CsAlMo2O8 in P-3m1 by r2SCAN => K_0 37 GPa
Fe7(AsO4)6 in P-1 by r2SCAN+U => K_0 102 GPa
Ag3CuS2 in I41/a by r2SCAN => K_0 43 GPa
Sr3AlTi2O9 in P-3m1 by r2SCAN => K_0 180 GPa
ScNi4Cu2 in I4/mmm by r2SCAN => K_0 170 GPa
YCI in C2/m by r2SCAN+rVV10 => K_0 31 GPa; vs experimental value: bulk modulus = 37 GPa (layered monoclinic C2/m, 300 K, neutron powder diffraction under pressure)
SrNi2Si3 in Cmcm by r2SCAN => K_0 123 GPa
Y4SeS3 in P63/mmc by r2SCAN => K_0 94 GPa
C16H12CdN2O8 in P2/c by r2SCAN+rVV10 => K_0 19 GPa
YIr2PdB in P4/mmm by r2SCAN => K_0 206 GPa
BaRh(PO4)2 in C2/m by r2SCAN => K_0 73 GPa
TaPt5Zn4 in P4/mmm by r2SCAN => K_0 206 GPa
Ti6NiIn2 in P-62m by r2SCAN => K_0 111 GPa
BaAg2CuF6 in P21/c by r2SCAN => K_0 58 GPa
Zn3Ga5 in R-3m by r2SCAN => K_0 68 GPa
La5NS4 in R-3m by r2SCAN => K_0 91 GPa